DFT results

| Compound | Symmetry | Theory | Result |
|---|---|---|---|
| Na<sub>6</sub>Ag<sub>4</sub>Mg<sub>5</sub>Si<sub>5</sub>O<sub>20</sub> | #7 | a hybrid's calculation of manganese's light (HSE06 ΔSCF on r²SCAN+U's structure, scaled to measurement) | Mn²⁺ emission energy 2.28 eV |
| Zr<sub>2</sub>CO | #227 | r2SCAN | theoretical VBM–CBM gap 0.00 eV |